formula, space group, case, method, computed electronic band gap [eV], experimental value
AlSb, P4₂/mnm, -, hybrid DFT (HSE06), 1.32, "AlSb (zincblende, F-43m): band gap = 1.62 eV"
Sr2Y2O4IBr, P4mm, 2 + 2 superlattice, hybrid DFT (HSE06), 3.81, -
FeCo₂Ga, Fm3̄m, -, TASK, 0.00, "band gap = 0 eV (metallic, no gap)"
MnRuAs₂P₂, P2/m, "SL with (m, n) = (1, 1)", DFT (PBEsol), 0.00, -
Ti2GaC MAX phase, P63/mmc, -, hybrid DFT (HSE06), 0.00, -
BaCu3Si, P4/nmm, -, DFT (PBEsol), 0.00, -
hexagonal close-packed Pd, -, -, PBEsol+DMFT, 0.00, "Pd (Fm-3m): band gap = 0 eV (a metal, no gap)"
YZrNi₂Al, Imm2, -, TM, 0.00, -
RuCoCuGa, P4mm, -, hybrid DFT (HSE06), 0.00, -
NiAs-type ScTe, P6₃/mmc, -, DFT (PBEsol), 0.00, -
Ni₂BC, Amm2, "SL with (m, n) = (1, 1)", SCAN, 0.00, -
Mn₂AlIn, P4/mmm, -, PBEsol+SOC, 0.00, -